[r2SCAN0] GaSc₁₅Mg₈O₃₂ in R3̄m: formation energy = -3.6 eV/atom
[DFT (r2SCAN)] Mg₁₅Th in P6̄m2: shear modulus = 16 GPa, Young's modulus = 42 GPa
[DFT (r2SCAN)] Ca₆Si₂O in P2₁/c: net magnetic moment = 0.0 μB/atom
[r2SCAN+rVV10] WY₆O₁₂ in R3̄, (0001) surface: ionization energy = 6.2 eV
[hybrid DFT (HSE06)] TbNaSe₂ in I4₁/amd (remark: 4f levels left out): computed band gap = 2.4 eV
[DD-r2SCANH] V₂O₅ in Pnma: computed band gap = 4.2 eV; vs expt.: V2O5 (Pmmn): optical gap 2.31 eV (powder, diffuse reflectance)
[r2SCAN0] BaSr(O2)2 in C2/m: volume = 15 Å³/atom
[DFT (r2SCAN)] Pd₅ZrSi in P4/mmm: adsorption energy of H by r2SCAN = -0.41 eV, adsorption energy of O by r2SCAN = 0.03 eV, adsorption energy of H less that of O by r2SCAN = -0.44 eV
[hybrid DFT (HSE06)] orthorhombic perovskite ZrPbO₃ in Pbam: computed least direct gap = 3.93 eV, density = 8.03 g/cm³, energy above competing phases = 44 meV/atom; vs expt.: density 8.3 g/cm³
[RPBE] Ga₂AuTi in P4/mmm, (111) surface (remark: on (111), next to Ga and Ti): energy of H2's fragments side by side in RPBE = 0.08 eV
[DFT (r2SCAN)] LiTi3N4 in Cmmm: density = 4.63 g/cm³, energy above competing phases = 17 meV/atom, cohesive energy = 6.07 eV/atom, states at Fermi level = 0.18 per eV per atom
[DFT (r2SCAN)] Ti₇PbO₁₆ in P1, (010) surface: surface energy = 1.1 J/m2
[DFT (r2SCAN)] ZrNbGe in Pnma, (210) surface: work function = 4.2 eV
[DFT (r2SCAN)] SrPd3O4 in Pm-3n, (211) surface: surface energy = 1.4 J/m2
[DFT (r2SCAN)] wurtzite InSb: volume = 35 Å³/atom; vs expt.: InSb (F-43m): volume 33.98 Å³/atom (diffraction)
[hybrid DFT (HSE06)] Ra₂MgP₂O₈ in P2₁/c: computed least direct gap = 6.02 eV